| Compound | Space group | System | Method | Volume [Å³ per atom] | expt. |
|---|---|---|---|---|---|
| columbite-type SnO<sub>2</sub> | - | under uniaxial strain of -1.5% in the [100] direction | PBEsol | 11.9 | unstrained SnO2 (P42/mnm): volume = 11.97 Å³/atom (diffraction) |
| Ba<sub>2</sub>TiSnO<sub>6</sub> | Pmm2, No. 25 | biaxially strained by +1.2% in the (100) plane | PBE | 14.3 | - |
| Ti<sub>3</sub>GeO<sub>4</sub> | Imm2, No. 44 | - | PBEsol | 10.6 | - |
| Ag<sub>4</sub>InBi | R3, No. 146 | - | PET-OMat-S (machine-learned potential) | 21.5 | - |
| NbTi<sub>3</sub>C<sub>4</sub> | R-3m, No. 166 | biaxially strained by +1% in the (0001) plane | GFN1-xTB (tight binding) | 9.5 | - |
| Ga7AlP2As6 | R3 | +1.2% biaxial strain in the (0001) plane | PET-OMat-S+D3(BJ) (machine-learned potential) | 20.7 | - |
| Zr2N2O | Cc | - | PBEsol | 12.7 | - |
| BiNbSe<sub>4</sub> | Cmmm, No. 65 | - | AM05 | 27.8 | - |